MoMn$_5$C$_3$ (Cm) by r²SCAN (remark: the magnetic order is undecided) -> maximum on-site magnetic moment 2.55 μ_B, J$_s$ 1.50 T, absolute DOS spin polarization at E$_F$ 29 %, E(lowest non-FM order) − E(FM) 4 meV per magnetic atom
Ca$_3$TiO$_5$ (P1) by r²SCAN -> magnetic moment 0.0 μB per atom
BiNi2AlO6 (P21/c) by r2SCAN+U+rVV10 -> magnetic moment 0.2 μB per atom
Tl$_2$TeO$_6$ (P2$_1$2$_1$2$_1$) by HSE06 -> calculated minimum vertical gap between the valence and conduction bands 1.21 eV
BaMn$_3$Se$_4$ (P-43m) by r²SCAN -> mass density 4.34 g/cm³, energy relative to competing phases 189 meV atom⁻¹, cohesive energy 3.85 eV per atom
WB$_4$ (Immm) by r²SCAN -> volume per atom 9 Å^3/atom; vs expt.: WB4 (P63/mmc): volume = 7.42 Å³/atom (diffraction)
TeO$_3$ (Pm-3m) by r2SCAN+rVV10 -> volume per atom 13 Å^3/atom; vs expt.: TeO3 (R-3c): volume = 11.35 Å³/atom (diffraction)
Rh$_2$OS$_2$ (P-3c1) by r2SCAN+rVV10 -> ΔH$_f$ -0.7 eV per atom
Rb10MnGa9O20(OH)4 (P1) by r2SCAN+rVV10 -> G-modulus 19 GPa, E 49 GPa
Zn2SiAs4 (I41/amd) by r2SCAN+rVV10 -> volume per atom 22 Å^3/atom
CaSnGe$_6$Se$_8$ (Immm) by r²SCAN -> mass density 5.42 g/cm³, energy relative to competing phases 113 meV atom⁻¹, cohesive energy 3.47 eV per atom, DOS at the Fermi level 0.01 per eV per atom
Co$_{12}$Pd$_4$N$_3$ (P4/mmm) by r²SCAN -> volume per atom 11 Å^3/atom
ZrNb$_3$Mn$_8$ (Cm), (010) facet by r²SCAN -> specific surface energy 2.1 J m-2
Li$_9$ZnFe$_{10}$Se$_{12}$S$_8$ (I-4) by r2SCAN+rVV10 -> maximum on-site magnetic moment 3.45 μ_B, J$_s$ 0.01 T, absolute DOS spin polarization at E$_F$ 57 %, E(lowest non-FM order) − E(FM) -400 meV per magnetic atom
Li$_6$ZnV$_3$O$_3$H$_6$F$_{23}$ (R3) by HSE06 -> calculated E$_{gap}$ 5.5 eV
Si$_2$B$_{11}$P (Cmc2$_1$) by derived from diffusion Monte Carlo on cohesion (with LDA's fixed nodes) and from the RPA on formation and cohesion (on r2SCAN's orbitals) -> cohesive energy missed by the RPA 0.38 eV per atom
K$_2$Sb$_2$Te$_3$ (R-3m) by rev-vdW-DF2 -> magnetic moment 0.0 μB per atom
AuGa3O6 (Pmna) by r²SCAN -> magnetic moment 0.0 μB per atom
LaMgTiN3 (Cmcm) by r²SCAN -> volume per atom 13 Å^3/atom
Al$_2$ZrN$_3$ (P6$_3$mc) by r²SCAN -> volume per atom 11 Å^3/atom
Tl$_3$FeI$_5$ (Pmma) by r2SCAN+U+rVV10 -> calculated minimum vertical gap between the valence and conduction bands 2.25 eV
Cu$_2$Zn$_2$O$_3$ (P6$_3$/mmc) by r²SCAN -> ΔH$_f$ -1.0 eV per atom
Ag$_2$TiNbS$_4$ (P6$_3$/mmc) by r2SCAN+rVV10 -> ΔH$_f$ -1.0 eV per atom
ReMnGe$_2$ (C2/m) by r²SCAN -> maximum on-site magnetic moment 2.83 μ_B, J$_s$ 0.00 T, absolute DOS spin polarization at E$_F$ 0.00 %, E(lowest non-FM order) − E(FM) -56 meV per magnetic atom